First-principles data

Formula	Symmetry	expt.	Method	V/N [Å³ per atom]
NaCl-type InTe	-	volume 29.22 Å³/atom (diffraction)	DFT (r2SCAN)	30.2
ordered Ga0.8Al0.2As	I-4	-	PET-OMat-S (machine-learned potential)	23.8
GeSSe	P3m1	-	MACE-MPA-0+D3(BJ) (machine-learned potential)	21.0
CaHfPt2	Amm2	-	DFT (LDA)	19.0
Tl3Al2GaSe5Te	Cm	-	r2SCAN+D3(BJ)	28.7
Sb2SeTe2	R3m	Sb2SeTe2 (R-3m): volume 30.32 Å³/atom (302 K, diffraction)	PET-OMAD-S+D3(BJ) (machine-learned potential)	27.8
Cs6ZnSe4	P63mc	-	DFT (PBE)	42.4
Mo2As3P	Cm	-	PET-MAD-S 1.6 (machine-learned potential)	16.6
LaAgOS	P4/nmm	volume 18.74 Å³/atom (diffraction)	DFT (PBEsol)	18.0
α-cristobalite AlPO4	-	AlPO4 (P3221): volume 12.88 Å³/atom (298 K, diffraction)	DFT (PBEsol)	15.2
RbK2AuO	P4/mmm	-	DFT (PBEsol)	29.4
α-Ge	-	volume 22.63 Å³/atom (298 K, diffraction)	GFN1-xTB (tight binding)	24.4
ZrSnS4	P2/m	-	PBE+D3(BJ)	22.2
ordered Mg0.75Zn0.25O	R-3m	-	PET-OMAD-S+D3(BJ) (machine-learned potential)	9.2
B11 TiCu	-	volume 14.22 Å³/atom (diffraction)	DFT (LDA)	13.3
In4AsSb3	Amm2	-	WC	33.5
Sb2SeSI2	Pmn21	-	DFT (PBEsol)	32.8
ordered AgCd0.5Hg0.5AsS3	P1	-	DFT (PBEsol)	21.4
AuTlSe2	I-4m2	-	DFT (r2SCAN)	25.9
Al3P2As	P3m1	-	PET-OMat-S (machine-learned potential)	21.7
KEuAu2Al2	Cm	-	MACE-MPA-0 (machine-learned potential)	24.6
NaLaZr2O6	I-42m	-	DFT (PBE)	13.8
rutile IrO2	-	volume 10.68 Å³/atom (diffraction)	DFT (PBEsol)	10.6
3C-SiC	F-43m	volume 10.35 Å³/atom (diffraction)	DFT (PBEsol)	10.4